Computed values

PBE+U run on PbGeHf2O6 (No. 123) (remark: doubtful) finished: hole eff. mass (directional harmonic avg.) = 1.657 m0
PET-OMAD-S (machine-learned potential) run on GaB4N3P2 (No. 160), biaxial ε∥ = +2%, (0001) plane finished: volume = 10 Å³ per atom
MACE-MPA-0 (machine-learned potential) run on Ti2TaCo6Al3 (No. 25), biaxial ε∥ = +1.5%, (001) plane finished: volume = 13 Å³ per atom
DFT-PBEsol run on Y2HfTiO7 (No. 8), biaxial ε∥ = -2%, (010) plane finished: hole eff. mass (directional harmonic avg.) = 1.429 m0
PET-MAD-S 1.6 (machine-learned potential) run on ZrGe (Cmcm) finished: volume = 19 Å³ per atom
DFT-r2SCAN run on MgZnBr4, atomically thin sheet, same cell size and shape as MgCdBr4 finished: VBM depth below vacuum = 7.7 eV
rev-vdW-DF2 run on HfIn (No. 62) finished: DOS near EF (about ±0.2 eV) = 0.591 states/eV per atom
PBE+U run on Mn2SWO7 (P21) finished: a = 5.517 angstrom, lattice parameter b = 8.594 angstrom, c-axis lattice parameter = 7.214 angstrom, lattice angle β of the conventional cell = 97.00 deg
rSCAN run on NiAs-type MoN (No. 194) finished: DOS near EF (about ±0.2 eV) = 0.445 states/eV per atom, mean Fermi speed = 7.292 10⁵ m/s
revPBE run on SrCaRu2O6 (P4/mmm), at 4 GPa (remark: doubtful) finished: DOS near EF (about ±0.2 eV) = 0.454 states/eV per atom, maximum local spin moment = 1.166 Bohr magnetons
PET-OMat-S (machine-learned potential) run on Na3LiS4 (P3m1), +2% biaxial strain in the (0001) plane, other dimensions held finished: E_strain = 3.745 meV/atom, half-trace of the in-plane stress tensor (compression negative) = 1.351 GPa
HSE06@PBE run on Y2Te3, sheet finished: calculated direct band gap = 2.749 eV
DFT-PBEsol run on NbP (No. 187) finished: compression modulus = 200 GPa [lab value: NbP (I41md): bulk modulus = 207 GPa (synchrotron XRD in a diamond anvil cell)]
r²SCAN+rVV10 run on WMoO4 (No. 187) finished: hole eff. mass (directional harmonic avg.) = 0.489 m0, modulus of rigidity (Hill average) = 66.28 GPa, Hill-averaged Young's modulus = 167.4 GPa, second-order elastic constant C11 = 538.7 GPa, second-order elastic constant C12 = 190.4 GPa
MACE-MPA-0+D3(BJ) (machine-learned potential) run on InGaS2 (P-6m2) finished: compression modulus = 24 GPa
GFN1-xTB (tight binding) run on SiGe (No. 51) finished: lowest zone-center optical phonon frequency (negative if imaginary) = 83.31 cm^-1
DFT-PBEsol run on Fe2PI (No. 166) finished: ρ = 7.270 g/cc, average nearest-neighbour interatomic distance = 2.369 angstrom, a = 3.517 angstrom, c-axis lattice parameter = 17.24 angstrom, average distance from the Fe site to its 3 nearest neighbors = 2.205 angstrom
DFT-PBE run on orthorhombic WP2, biaxial ε∥ = +2.4%, (001) plane finished: a = 3.265 angstrom, lattice parameter b = 11.48 angstrom, c-axis lattice parameter = 4.924 angstrom, ρ = 8.845 g/cc, average nearest-neighbour interatomic distance = 2.292 angstrom, shortest W–neighbor distance in the first coordination shell = 2.515 angstrom [lab value: WP2 (Cmc21): a = 3.165, b = 11.16, c = 4.973 Å (diffraction, on the paper's own axes); unstrained WP2 (MoP2 type, Cmc21): density = 9.17 g/cm³]
DFT-PBEsol run on RuTi (No. 221), same cell size and shape as RuAl finished: second-order elastic constant C44 = 117.0 GPa, νH = 0.302, vL (polycrystal) = 7.283 km/s, vt (polycrystal) = 3.879 km/s, elastic-constant Debye temperature TD = 545.6 K
DFT-PBE run on In5P2As2Sb (No. 44), biaxial ε∥ = -1.5%, (001) plane finished: E_strain = 3.048 meV/atom, half-trace of the in-plane stress tensor (compression negative) = -1.110 GPa
DFT-PBE run on ScGaN2 (P4/mmm) finished: volume = 11 Å³ per atom
DFT-PBE run on CdPbSSe (No. 160), biaxial ε∥ = +0.8%, (0001) plane finished: volume = 25 Å³ per atom
DFT-PBEsol run on Ag2CuSn (P3m1), at 6 GPa (remark: doubtful) finished: DOS near EF (about ±0.4 eV) = 0.330 states/eV per atom
DFT-PBE run on CuAu-I ordered InGaAs2 (No. 115), biaxial ε∥ = +0.75%, (001) plane finished: volume = 27 Å³ per atom
DFT-PBE run on TiMoN (I41md), +1.6% biaxial strain in the (001) plane, other dimensions held finished: DOS near EF (about ±0.2 eV) = 0.943 states/eV per atom, E_strain = 10.91 meV/atom, half-trace of the in-plane stress tensor (compression negative) = 8.588 GPa
DFT-PBEsol run on BiBPAs (No. 160) finished: enthalpy of formation = 0.3 eV atom⁻¹
PBE+D3(BJ) run on WS2 (No. 194), biaxial ε∥ = -1.5%, (0001) plane finished: volume = 17 Å³ per atom [lab value: unstrained WS2 (P63/mmc): volume = 17.68 Å³/atom (diffraction)]
DFT-PBEsol run on cubic SrTaO3 finished: ρ = 8.075 g/cc, average nearest-neighbour interatomic distance = 2.178 angstrom, a = 4.023 angstrom, average distance from the Sr site to its 12 nearest neighbors = 2.845 angstrom [lab value: SrTaO3 (Pm-3m): a = 4.05 Å (film, 74 nm, FFT of cross-sectional TEM image)]
rVV10 run on Mo4SSe7 (Pm), -2.4% uniaxial strain along [100] finished: hole eff. mass (directional harmonic avg.) = 0.983 m0
DFT-PBEsol run on petedunnite (CaZnSi2O6) (C2/c) finished: hole eff. mass (directional harmonic avg.) = 2.394 m0
WC run on Bi-II finished: DOS near EF (about ±0.2 eV) = 0.548 states/eV per atom
DFT-PBEsol run on Mo2ReS3Se3, sheet (remark: doubtful) finished: work function Φ = 4.1 eV